PET-MAD-S 1.6 (machine-learned potential) gives MgCuGaSe3 (space group Cm) an arithmetic mean of the Voigt and Reuss shear moduli of 22.88 GPa, a Young's modulus (Voigt–Reuss–Hill average) of 60.59 GPa, a Poisson's ratio ν_H in the Hill approximation of 0.324, a v_L (polycrystal) of 4.336 km/s, a v_t (polycrystal) of 2.213 km/s and a Debye temperature derived from elastic moduli of 258.2 K.
DFT (PBEsol) predicts that In2Ga2P3Bi (space group Cmm2) has an arithmetic mean of the Voigt and Reuss shear moduli of 30.76 GPa, a Young's modulus (Voigt–Reuss–Hill average) of 78.95 GPa, a Poisson's ratio ν_H in the Hill approximation of 0.283, a v_L (polycrystal) of 4.298 km/s, a v_t (polycrystal) of 2.364 km/s and a Debye temperature derived from elastic moduli of 267.2 K.
PET-OMat-S (machine-learned potential) gives Ca2MgPAs (space group Cmc21) an arithmetic mean of the Voigt and Reuss shear moduli of 29.33 GPa, a Young's modulus (Voigt–Reuss–Hill average) of 72.62 GPa, a Poisson's ratio ν_H in the Hill approximation of 0.238, a v_L (polycrystal) of 5.502 km/s, a v_t (polycrystal) of 3.227 km/s and a Debye temperature derived from elastic moduli of 365.2 K.
DFT (PBEsol) gives ordered Mg1.5Zn0.5OS (space group C2) an arithmetic mean of the Voigt and Reuss shear moduli of 27.77 GPa, a Young's modulus (Voigt–Reuss–Hill average) of 75.36 GPa, a maximum zone-centre vibrational frequency of the computational cell of 510.9 cm^-1, an energy relative to the composition-weighted average of Zn2OS and Mg2OS in their I-42d forms of -1.944 meV per atom, a Poisson's ratio ν_H in the Hill approximation of 0.357 and a v_L (polycrystal) of 6.407 km/s.
PET-OMat-S (machine-learned potential) gives MgPdGa (space group P-6m2) an arithmetic mean of the Voigt and Reuss shear moduli of 40.77 GPa, a Young's modulus (Voigt–Reuss–Hill average) of 106.0 GPa, an elastic tensor component C11 of 183.7 GPa, an elastic tensor component C12 of 94.76 GPa, an elastic tensor component C13 of 40.85 GPa and an elastic tensor component C33 of 115.5 GPa.
SevenNet-0 (machine-learned potential) predicts that LuScN2 (space group C2/m) has an arithmetic mean of the Voigt and Reuss shear moduli of 105.0 GPa, a Young's modulus (Voigt–Reuss–Hill average) of 267.0 GPa, a Poisson's ratio ν_H in the Hill approximation of 0.271, a v_L (polycrystal) of 6.375 km/s, a v_t (polycrystal) of 3.575 km/s and a Debye temperature derived from elastic moduli of 510.1 K.
PET-MAD-S 1.6 (machine-learned potential) gives Ca2MgS3 (space group P-3m1) an arithmetic mean of the Voigt and Reuss shear moduli of 41.94 GPa, a Young's modulus (Voigt–Reuss–Hill average) of 103.9 GPa, an elastic tensor component C11 of 117.1 GPa, an elastic tensor component C12 of 39.91 GPa, an elastic tensor component C13 of 40.24 GPa and an elastic tensor component C33 of 121.2 GPa.
MACE-MPA-0 (machine-learned potential) gives La3Y3Hg3Mg2Al (space group Imm2) an arithmetic mean of the Voigt and Reuss shear moduli of 18.25 GPa, a Young's modulus (Voigt–Reuss–Hill average) of 48.50 GPa, a Poisson's ratio ν_H in the Hill approximation of 0.328, a v_L (polycrystal) of 3.264 km/s, a v_t (polycrystal) of 1.650 km/s and a Debye temperature derived from elastic moduli of 181.2 K.
PET-OMat-S (machine-learned potential) predicts that CaCu2P (space group I-4m2) has an arithmetic mean of the Voigt and Reuss shear moduli of 29.64 GPa, a Young's modulus (Voigt–Reuss–Hill average) of 78.31 GPa and a Poisson's ratio ν_H in the Hill approximation of 0.321.
MACE-MPA-0+D3(BJ) (machine-learned potential) gives Cs2TiSe3 (space group Cmcm) an arithmetic mean of the Voigt and Reuss shear moduli of 5.99 GPa, a Young's modulus (Voigt–Reuss–Hill average) of 16.54 GPa, a Poisson's ratio ν_H in the Hill approximation of 0.380, a v_L (polycrystal) of 2.645 km/s, a v_t (polycrystal) of 1.163 km/s and a Debye temperature derived from elastic moduli of 120.2 K.
Stillinger-Weber (force field) predicts that ordered Hg0.4Zn0.6S0.4Se0.6 (space group R3m) has an arithmetic mean of the Voigt and Reuss shear moduli of 26.62 GPa, a Young's modulus (Voigt–Reuss–Hill average) of 70.66 GPa, an elastic tensor component C11 of 105.5 GPa, an elastic tensor component C12 of 50.38 GPa, an elastic tensor component C13 of 47.11 GPa and an elastic tensor component C33 of 112.2 GPa.
SevenNet-0 (machine-learned potential) predicts that CaRhSi (space group P4/nmm) has an arithmetic mean of the Voigt and Reuss shear moduli of 31.03 GPa, a Young's modulus (Voigt–Reuss–Hill average) of 79.78 GPa, an elastic tensor component C11 of 134.4 GPa, an elastic tensor component C12 of 63.43 GPa, an elastic tensor component C13 of 38.64 GPa and an elastic tensor component C33 of 62.86 GPa.
DFT (PBEsol) gives Ba4O3 (space group P-43m) an arithmetic mean of the Voigt and Reuss shear moduli of 9.92 GPa, a Young's modulus (Voigt–Reuss–Hill average) of 27.19 GPa, an elastic tensor component C11 of 43.79 GPa, an elastic tensor component C12 of 30.86 GPa, an elastic tensor component C44 of 13.21 GPa and a Poisson's ratio ν_H in the Hill approximation of 0.371.
PET-OMAD-S (machine-learned potential) gives BeCd2Se3 (space group P3m1) an arithmetic mean of the Voigt and Reuss shear moduli of 19.08 GPa, a Young's modulus (Voigt–Reuss–Hill average) of 51.38 GPa, an elastic tensor component C11 of 76.49 GPa, an elastic tensor component C12 of 39.54 GPa, an elastic tensor component C13 of 41.05 GPa and an elastic tensor component C33 of 115.0 GPa.
PET-OMAD-S (machine-learned potential) predicts that RuAl2 (space group I4/mmm) has an arithmetic mean of the Voigt and Reuss shear moduli of 108.9 GPa, a Young's modulus (Voigt–Reuss–Hill average) of 268.1 GPa, an elastic tensor component C11 of 281.1 GPa, an elastic tensor component C12 of 114.9 GPa, an elastic tensor component C13 of 112.4 GPa and an elastic tensor component C33 of 254.9 GPa.
DFT (PBEsol) gives ordered Mg0.25Hg0.75Te0.25Se0.75 (space group Cm) an arithmetic mean of the Voigt and Reuss shear moduli of 13.71 GPa, a Young's modulus (Voigt–Reuss–Hill average) of 37.43 GPa, a Poisson's ratio ν_H in the Hill approximation of 0.365, a v_L (polycrystal) of 3.048 km/s, a v_t (polycrystal) of 1.403 km/s and a Debye temperature derived from elastic moduli of 152.3 K.
PET-OMat-S (machine-learned potential) predicts that BaZrV2O8 (space group P-3m1) has an arithmetic mean of the Voigt and Reuss shear moduli of 27.08 GPa, a Young's modulus (Voigt–Reuss–Hill average) of 71.03 GPa, an elastic tensor component C11 of 119.0 GPa, an elastic tensor component C12 of 60.48 GPa, an elastic tensor component C13 of 34.75 GPa and an elastic tensor component C33 of 84.66 GPa.
HISS gives SrYB2O6 (space group R-3) an arithmetic mean of the Voigt and Reuss shear moduli of 35.40 GPa, a Young's modulus (Voigt–Reuss–Hill average) of 94.15 GPa, an elastic tensor component C11 of 170.9 GPa, an elastic tensor component C12 of 73.68 GPa, an elastic tensor component C13 of 69.93 GPa and an elastic tensor component C33 of 97.76 GPa.
PET-OMAD-S (machine-learned potential) predicts that PdPt5Ag2 (space group P2/m) has an arithmetic mean of the Voigt and Reuss shear moduli of 57.30 GPa, a Young's modulus (Voigt–Reuss–Hill average) of 157.7 GPa, a maximum zone-centre vibrational frequency of the computational cell of 219.8 cm^-1, an energy relative to the composition-weighted average of Pt3Ag and Pd3Ag in their R-3m forms of -17.76 meV per atom, a Poisson's ratio ν_H in the Hill approximation of 0.376 and a v_L (polycrystal) of 4.043 km/s.
DFT (PBEsol) gives NbIrSn (space group F-43m) an arithmetic mean of the Voigt and Reuss shear moduli of 75.21 GPa, a Young's modulus (Voigt–Reuss–Hill average) of 199.3 GPa, an elastic tensor component C11 of 282.6 GPa, an elastic tensor component C12 of 144.0 GPa and an elastic tensor component C44 of 79.40 GPa.
PET-OMAD-S (machine-learned potential) gives InSi5 (space group P4/mmm) an arithmetic mean of the Voigt and Reuss shear moduli of 16.25 GPa, a Young's modulus (Voigt–Reuss–Hill average) of 45.33 GPa, an elastic tensor component C11 of 105.0 GPa, an elastic tensor component C12 of 49.73 GPa, an elastic tensor component C13 of 55.93 GPa and an elastic tensor component C33 of 118.0 GPa.
PET-OMAD-S (machine-learned potential) gives YSc2AlN4 (space group Pmmm) an arithmetic mean of the Voigt and Reuss shear moduli of 135.3 GPa, a Young's modulus (Voigt–Reuss–Hill average) of 330.0 GPa, a Poisson's ratio ν_H in the Hill approximation of 0.219, a v_L (polycrystal) of 8.843 km/s, a v_t (polycrystal) of 5.302 km/s and a Debye temperature derived from elastic moduli of 778.4 K.
GFN1-xTB (tight binding) gives Sn2GeSi9 (space group P3m1) an arithmetic mean of the Voigt and Reuss shear moduli of 32.90 GPa, a Young's modulus (Voigt–Reuss–Hill average) of 86.21 GPa, an elastic tensor component C11 of 122.7 GPa, an elastic tensor component C12 of 52.95 GPa, an elastic tensor component C13 of 44.29 GPa and an elastic tensor component C33 of 154.1 GPa.
DFT (PBEsol) predicts that Li5GaO4 (space group P2/m) has an arithmetic mean of the Voigt and Reuss shear moduli of 62.51 GPa, a Young's modulus (Voigt–Reuss–Hill average) of 157.1 GPa, a Poisson's ratio ν_H in the Hill approximation of 0.257, a v_L (polycrystal) of 7.487 km/s and a v_t (polycrystal) of 4.285 km/s.
SevenNet-l3i5 (machine-learned potential) predicts that Rh3Cd2Sb (space group P-3m1) (remark: doubtful: the cell is unstable against strain in DFT) has an arithmetic mean of the Voigt and Reuss shear moduli of 18.38 GPa, a Young's modulus (Voigt–Reuss–Hill average) of 53.07 GPa, an elastic tensor component C11 of 208.7 GPa, an elastic tensor component C12 of 140.9 GPa, an elastic tensor component C13 of 119.7 GPa and an elastic tensor component C33 of 248.2 GPa.
PET-OMAD-S (machine-learned potential) predicts that Al3NP2 (space group P63mc) has an arithmetic mean of the Voigt and Reuss shear moduli of 43.03 GPa, a Young's modulus (Voigt–Reuss–Hill average) of 112.7 GPa, an elastic tensor component C11 of 145.3 GPa, an elastic tensor component C12 of 67.95 GPa, an elastic tensor component C13 of 65.80 GPa and an elastic tensor component C33 of 206.9 GPa.
SevenNet-l3i5 (machine-learned potential) predicts that TaNb3N4 (space group Cmm2) has an arithmetic mean of the Voigt and Reuss shear moduli of 184.8 GPa, a Young's modulus (Voigt–Reuss–Hill average) of 468.5 GPa, a Poisson's ratio ν_H in the Hill approximation of 0.267, a v_L (polycrystal) of 7.758 km/s, a v_t (polycrystal) of 4.372 km/s and a Debye temperature derived from elastic moduli of 649.7 K.
As measured, SrF2 (Fm-3m) has a shear modulus of 34.6 GPa (fluorite, single crystal), a Young's modulus of 90 GPa (cubic, polycrystal, 293 K, isotropic average from single-crystal data), a C11 of 123.5 GPa (fluorite, single crystal, 300 K, ultrasonic), a C12 of 43.05 GPa (fluorite, single crystal, 300 K, ultrasonic), a C44 of 31.87 GPa (single crystal, 300 K) and a Poisson's ratio of 0.29 (cubic, polycrystal, 293 K). r2SCAN meta-GGA gives cubic SrF2 (space group Fm-3m) an arithmetic mean of the Voigt and Reuss shear moduli of 35.61 GPa, a Young's modulus (Voigt–Reuss–Hill average) of 92.28 GPa, an elastic tensor component C11 of 127.8 GPa, an elastic tensor component C12 of 49.03 GPa, an elastic tensor component C44 of 33.30 GPa and a Poisson's ratio ν_H in the Hill approximation of 0.296.
MACE-MPA-0 (machine-learned potential) predicts that MgHgS2 (space group Pmc21) has an arithmetic mean of the Voigt and Reuss shear moduli of 15.96 GPa, a Young's modulus (Voigt–Reuss–Hill average) of 43.34 GPa, a Poisson's ratio ν_H in the Hill approximation of 0.358, a v_L (polycrystal) of 3.884 km/s, a v_t (polycrystal) of 1.827 km/s and a Debye temperature derived from elastic moduli of 209.1 K.
MACE-MPA-0 (machine-learned potential) gives AlGaSSe2 (space group Cc) an arithmetic mean of the Voigt and Reuss shear moduli of 9.74 GPa, a Young's modulus (Voigt–Reuss–Hill average) of 25.95 GPa, a maximum zone-centre vibrational frequency of the computational cell of 449.0 cm^-1, an energy relative to the composition-weighted average of Ga2SSe2 and Al2SSe2 in their I41md forms of 2.958 meV per atom, a Poisson's ratio ν_H in the Hill approximation of 0.332 and a v_L (polycrystal) of 3.394 km/s.
PET-OMAD-S (machine-learned potential) gives Al2BiSbTe4 (space group P2/m) an arithmetic mean of the Voigt and Reuss shear moduli of 18.90 GPa, a Young's modulus (Voigt–Reuss–Hill average) of 50.78 GPa, a Poisson's ratio ν_H in the Hill approximation of 0.344, a v_L (polycrystal) of 3.398 km/s, a v_t (polycrystal) of 1.659 km/s and a Debye temperature derived from elastic moduli of 184.8 K.
MACE-MPA-0 (machine-learned potential) gives Ti2WAl5 (space group Pmmm) an arithmetic mean of the Voigt and Reuss shear moduli of 62.32 GPa, a Young's modulus (Voigt–Reuss–Hill average) of 163.1 GPa, a Poisson's ratio ν_H in the Hill approximation of 0.308, a v_L (polycrystal) of 6.374 km/s, a v_t (polycrystal) of 3.357 km/s and a Debye temperature derived from elastic moduli of 447.6 K.